formula	space group	system	expt.	theory	remark	result
InAlGaSb3	Cm	-	-	PBE	-	mean distance from the Sb site to its 4 nearest neighbours 2.755 Å
Fe2ZrSi2	I4/mmm, #139	-	-	SevenNet-l3i5 (machine-learned potential)	-	formation energy -0.69 eV/atom
Cu3TaTe3Se	R3m, #160	-1.2% biaxial strain in the (10-10) plane	-	PBEsol	-	volume 24.0 Å³/atom
rock-salt RbBr	-	-	RbBr (Fm-3m): highest zone-centre phonon = 88 cm⁻¹ (film, far-infrared transmission)	r²SCAN	without LO-TO splitting	highest zone-center phonon 88 cm-1
Cs3Sb	P6_3/mmc, #194	-	-	PBE	-	volume 55.8 Å³/atom
TlSbTe2	P4/mmm, #123	-	TlSbTe2 (R-3m): density = 7.34 g/cm³ (X-ray density)	PBEsol	-	density 8.414 g/cm³; mean distance to the nearest neighbour 3.277 Å; lattice constant a 5.917 Å; lattice constant c 3.277 Å; mean distance from the Sb site to its 10 nearest neighbours 3.361 Å
SrCa2F6	P-3m1, #164	-	-	PBEsol	-	electron effective mass 0.54 m_e
TlPbI3	Pm-3m, #221	at 4 GPa	-	PW91	-	electron effective mass 0.09 m_e
Ba2FeNbO6	P4/mmm, #123	+0.8% biaxial strain in the (001) plane	-	PBEsol	-	calculated band gap 0.00 eV
CLYC (Cs2LiYCl6)	-	-2.4% uniaxial strain along [001]	unstrained Cs2LiYCl6 (Fm-3m): refractive index = 1.81 (at 305 nm)	PBE	-	lowest optical phonon at the zone centre (negative if imaginary) 35.89 cm⁻¹; mean electronic relative permittivity 2.884; long-wavelength refractive index (mean over directions) 1.698; birefringence (extraordinary less ordinary index) -0.001
In2GaPAs2	Imm2, #44	+1.5% biaxial strain in the (100) plane, other dimensions held	-	PBE	-	energy relative to the unstrained cell 4.718 meV/atom; mean in-plane stress, positive in tension 1.898 GPa
MoS2	-	sheet, +0.8% uniaxial strain in its plane, at right angles to a shortest lattice vector	-	non-SCC DFTB+LJ (tight binding)	-	energy relative to the unstrained cell 0.845 meV/atom; uniaxial stress, positive in tension 1.081 N/m